DFT results

crystal, symmetry, system, method, mean atomic volume [Å3/atom], measured
tetragonal ordered W₀.₅Mo₀.₅O₃, "P4cc, No. 103", "biaxial ε_∥ = -0.5%, (001) plane", DFT-PBEsol, 13, -
trigonal Hf₂NbC₃, "P3̄m1, No. 164", -, SevenNet-0 (machine-learned potential), 12, -
tetragonal NaYAsBr, "P4/mmm, No. 123", "biaxial ε_∥ = -2%, (001) plane", optB88-vdW, 24, -
dhcp Al, -, at a pressure of 3 GPa, rSCAN, 16, Al (Fm-3m) at ambient pressure: volume 16.60 Å³/atom (diffraction)
low quartz (SiO₂), -, "biaxial ε_∥ = +2%, (112̄0) plane", DFT (LDA), 12, "unstrained SiO2 (P3221): volume 12.58 Å³/atom (298 K, diffraction)"
monoclinic HfTaC₂, "P2/m, No. 10", -, DFT (LDA), 11, -
TiVCN, R3m, -, PET-OMAD-S (machine-learned potential), 9, -
trigonal Mg₃SiGe₂N₆, "P31m, No. 157", "P31m-type order, 67% pairs of dissimilar atoms", DFT-PBEsol, 12, -
Hg2Zn3S3Se2, R3m, -, PET-MAD-S 1.6 (machine-learned potential), 23, -
monoclinic ordered SrI₀.₂₅Cl₁.₇₅, "Pm, No. 6", -, PET-OMat-S (machine-learned potential), 28, -
LaTaO4, Cmc21, +1.5% biaxial strain in the (001) plane, DFT (LDA), 13, unstrained LaTaO4 (Cmc21): volume 13.63 Å³/atom (diffraction)
trigonal Cu₂ScAlO₄, "P3̄m1, No. 164", -, DFT (LDA), 11, -